Calculated properties

According to MACE-MPA-0+D3(BJ) (machine-learned potential), Ti2N2ClBr (Pmm2, #25) has a V/N of 17.3 Å^3/atom. At the PBEsol level, titanium niobium tungsten carbide (TiNb3WC5) (R3m, #160) shows a V/N of 10.6 Å^3/atom. According to PBE, hafnium tungsten oxide (HfWO4) (Pc, #7) (biaxially strained by +0.5% in the (001) plane) has a V/N of 11.2 Å^3/atom. According to PBE, intermetallic Pt2Ni3Cu5 (C2/m, #12) (+1.5% [100] uniaxial strain) has a V/N of 12.5 Å^3/atom. At the PET-OMAD-S (machine-learned potential) level, MgGePAs (R3m, #160) shows a V/N of 23.6 Å^3/atom. According to PBE, K4HgCS (R3m, #160) (biaxially strained by +2% in the (0001) plane) has a V/N of 31.4 Å^3/atom. At the PET-OMat-S (machine-learned potential) level, MgSn2ZnTe4 (Pm) (at 3 GPa) shows a V/N of 31.2 Å^3/atom. According to r2SCAN, forsterite (Mg2SiO4) (Pnma) (+0.8% uniaxial strain along [100]) has a V/N of 10.3 Å^3/atom. In the lab, unstrained Mg2SiO4 (Pnma) shows a volume of 10.37 Å³/atom (295 K, diffraction). According to GFN1-xTB (tight binding), ZrTi3O8 (Cm) (+0.8% biaxial strain in the (100) plane) has a V/N of 11.4 Å^3/atom. According to r2SCAN, hcp yttrium has a V/N of 33.5 Å^3/atom. Experiment gives it a volume of 33.79 Å³/atom (diffraction). According to PBEsol, titanium nitride (+0.5% [111] uniaxial strain) has a V/N of 9.4 Å^3/atom. Experiment gives unstrained TiN (Fm-3m) a volume of 9.51 Å³/atom (diffraction). At the PBEsol level, CoAuGeSi (Pmn2_1, #31) (biaxially strained by -1.2% in the (010) plane) shows a V/N of 14.5 Å^3/atom.